DFT results

When SrMn2C2 (space group I4/mmm) is calculated with HSE06 hybrid DFT, the bulk modulus is 117 GPa.

When RuNiCuAl3 (space group P4mm) is calculated with r2SCAN meta-GGA, the density of states within about 0.2 eV of the Fermi energy is 0.366 states/eV per atom, the ħω_p (directional average) is 5.328 eV, the ω_p (basal plane) is 5.582 eV, the c-axis unscreened plasma energy is 4.780 eV, the bulk resistivity × MFP, directional mean is 11.00 10⁻¹⁶ Ω m² and the ρ_0λ within the basal plane is 9.934 10⁻¹⁶ Ω m².

When CdZn2S2Se (space group C222) (+1% biaxial strain in the (001) plane) is calculated with PET-MAD-S 1.6 (machine-learned potential), the volume per atom is 20.4 A^3/atom.

When Sr3AuN (space group Pm-3m) is calculated with DFT (PBEsol), the softest optical mode frequency at q = 0 (negative if unstable) is 39.34 1/cm.

When ZnMoO4 (space group P21/c) is calculated with HSE06 hybrid DFT, the calculated energy band gap is 5.79 eV. Experiment gives ZnMoO4 (P2/c) a band gap of 3.17 eV (powder, diffuse reflectance).

When wurtzite ZnS (+2% biaxial strain in the (10-10) plane) is calculated with DD-RSH-CAM, the calculated direct band gap is 3.736 eV. In experiments on unstrained ZnS (2H, P63mc), the band gap is 3.91 eV (2 K, gap at Gamma).

When AgH3N3C3O3Cl (space group R3m) is calculated with r2SCAN meta-GGA, the crystallographic density D_x is 2.417 g cm⁻³, the mean nearest-neighbour distance is 1.290 angstrom, the unit-cell edge length a is 7.934 angstrom and the average distance from the Ag site to its 3 nearest neighbors is 2.353 angstrom.

When SrS2 (space group C2/c) is calculated with TASK, the calculated energy band gap is 2.08 eV. Measurements on SrS2 (C2/c) find a band gap of 2.47 eV (nanostructure, diffuse reflectance).

We ran HSE06 hybrid DFT on CrAs2 (space group P63/mmc) and found that its volume per atom is 16.5 A^3/atom.

When Mo4AlSnC2 (space group P-6m2) (on the lattice of Nb4AlSnC2) is calculated with DFT (PBEsol), the density of states within about 0.2 eV of the Fermi energy is 0.737 states/eV per atom.

We ran DFT-LDA on ordered Pt3Si0.5Ge1.5 (space group C2/m) and found that its volume per atom is 15.5 A^3/atom.

When WTa2Al (space group P42/mmc) is calculated with EAM (force field), the volume per atom is 17.9 A^3/atom.